First-principles data

cubic ZrC; WC; incompressibility 235 GPa [experimental value: bulk modulus 206 GPa (298 K)]
(0001) SnO2 surface (P3121), 10.4 Å thin film; PBE+D3(BJ); computed lowest direct bandgap 1.567 eV [experimental value: bulk SnO2 (tetragonal, P42/mnm): band gap 3.6 eV]
akimotoite (MgSiO3), (0001) face, 4.6 Å thin film; HSE06@PBE; computed lowest direct bandgap 4.928 eV [experimental value: bulk MgSiO3 (enstatite, Pbca): band gap 8.8 eV (300 K, normal-incidence specular reflectance)]
(110) AlN surface (F-43m), 12.4 Å thin film; PBE0@PBE; computed lowest direct bandgap 5.011 eV [experimental value: AlN (F-43m): smallest direct gap 5.93 eV (film, spectroscopic ellipsometry)]
(10-11) Ag4Te3 surface (R-3m), 7.2 Å thin film; PBE+D3(BJ) (remark: doubtful: it includes the strain energy of another functional's geometry); surface energy per unit area 0.49 J/m²
NbW3S8 (Pmm2), neutral point defect Li_i, pure-element reservoirs, 24-atom supercell; MACE-MPA-0 (machine-learned potential) (remark: doubtful: it includes the strain energy of another functional's geometry); formation enthalpy -1.38 eV
(001) NaO3Br surface (P213), 6.7 Å thin film; MACE-MPA-0 (machine-learned potential); surface energy per unit area 0.21 J/m²
NbWCo4 (F-43m), Fe substituting for W, 1 in 4; PBE; density of states within about 0.4 eV of the Fermi energy 1.515 states/eV per atom; spin polarisation of the electronic states near the Fermi level -17.93 %; total spin moment ms of the cell 10.56 Bohr magnetons; max. atomic spin moment ms 2.507 Bohr magnetons
α-Si3N4, point defect O_N (site 4 of 4), 1-in-16 replacement; PBEsol (remark: doubtful: it includes the strain energy of another functional's geometry); substitution energy E_sub 1.25 eV
RbLaSi4 (C2221); LDA; E_f -0.19 eV atom⁻¹
(110) NbCoPb surface (F-43m), 8.5 Å thin film; PBE; surface energy per unit area 1.77 J/m²
InAl2P2As (Imm2), (100) surface, 6.0 Å film; PBE; IP 5.50 eV
(010) Ag3O4 surface (P21/c), 4.6 Å thin film; PBEsol; surface energy per unit area 1.05 J/m²
WPdSi (Pnma), (001) surface, 3.7 Å film; PBE; mean nearest-neighbour distance 2.431 angstrom; slab thickness between the outermost nuclei 2.229 angstrom; min. internuclear distance 2.403 angstrom
4H-SiC, point defect P_Si (site 1 of 2), 1-in-16 replacement; RPBE; computed widest band gap in the vicinity of the Fermi level 2.035 eV; computed occupied-unoccupied gap 0.000 eV [experimental value: undoped SiC (4H polytype, P63mc): band gap 3.26 eV]
diamond (C), (110) face, H-passivated thin film, t = 7.5 Å; PBE; conduction band minimum below the vacuum level 1.04 eV